Simulation summary

[DFT (r2SCAN)] L12 MnNi₃ (Pm3̄m, #221), lead dopant on a manganese site, 1 in 8: lattice parameter a = 3.578 Å, avg. dopant–NN distance (12 neighbors) = 2.608 Å, per-atom volume change ΔV/V_0 = 2.503 %
[DFT (r2SCAN)] B11 TiAg (P4/nmm, #129), iron dopant on a silver site, 1 in 16: lattice parameter a = 2.890 Å, length of lattice vector c = 8.151 Å, avg. dopant–NN distance (12 neighbors) = 2.874 Å, per-atom volume change ΔV/V_0 = -0.672 %
[DFT (r2SCAN)] In2Al3Sb5 (Cm): lattice parameter a = 7.738 Å, lattice parameter b = 22.38 Å, length of lattice vector c = 4.467 Å
[DFT (PBEsol)] Ba₂WO₅ (Pnma, #62), cerium dopant on a barium site (site 1 of 2), 1 in 8: lattice parameter a = 7.361 Å, lattice parameter b = 5.690 Å, length of lattice vector c = 11.21 Å, avg. dopant–NN distance (10 neighbors) = 2.703 Å, per-atom volume change ΔV/V_0 = -1.974 %
[DFT (PBEsol)] Fe₂TlS₂ (I4/mmm, #139): lattice parameter a = 3.632 Å, length of lattice vector c = 12.72 Å, theoretical density = 7.529 g/cc, mean nearest-neighbour distance = 2.375 Å, separation of the closest pair of atoms = 2.151 Å [measured: a = 3.755, c = 13.35 Å (X-ray diffraction)]
[DFT (PBEsol)] FeCr₂Te₄ (C2/m, #12), bismuth dopant on a tellurium site (5-fold site), 1 in 16 (remark: doubtful): lattice parameter a = 12.95 Å, lattice parameter b = 3.936 Å, length of lattice vector c = 6.690 Å, avg. dopant–NN distance (5 neighbors) = 2.783 Å, per-atom volume change ΔV/V_0 = 0.727 %
[DFT (r2SCAN)] La₂Zr₂O₇ pyrochlore, phosphorus dopant on an oxygen site (next to 4 La), 1 in 28: lattice parameter a = 10.98 Å, avg. dopant–NN distance (4 neighbors) = 2.670 Å, per-atom volume change ΔV/V_0 = 4.697 %
[DFT (r2SCAN)] HfBi₂ (P4/nmm, #129): lattice parameter a = 4.310 Å, length of lattice vector c = 8.738 Å, theoretical density = 12.21 g/cc, mean nearest-neighbour distance = 3.085 Å, mean interatomic distance between bismuth and its 5 nearest neighbouring atoms = 3.125 Å
[DFT (r2SCAN)] Al₂C (P3̄m1, #164): lattice parameter a = 3.077 Å, length of lattice vector c = 4.483 Å
[DFT (r2SCAN)] Zn₈SSe₇ (P3m1, #156): lattice parameter a = 3.976 Å, length of lattice vector c = 26.12 Å
[DFT (r2SCAN)] Pb₂SnSe₂Te (P3̄m1, #164), bismuth dopant on a tellurium site, 1 in 4: lattice parameter a = 4.390 Å, length of lattice vector c = 10.86 Å, avg. dopant–NN distance (6 neighbors) = 3.182 Å, per-atom volume change ΔV/V_0 = -0.820 %
[DFT (r2SCAN)] SnAu₂F₈, mercury dopant on a gold site in a sheet, 1 in 6: lattice parameter a = 4.897 Å, lattice parameter b = 7.880 Å, geometric thickness (center to center of the outermost atoms) = 3.208 Å, avg. dopant–NN distance (3 neighbors) = 2.131 Å, areal strain based on area per atom = 0.676 %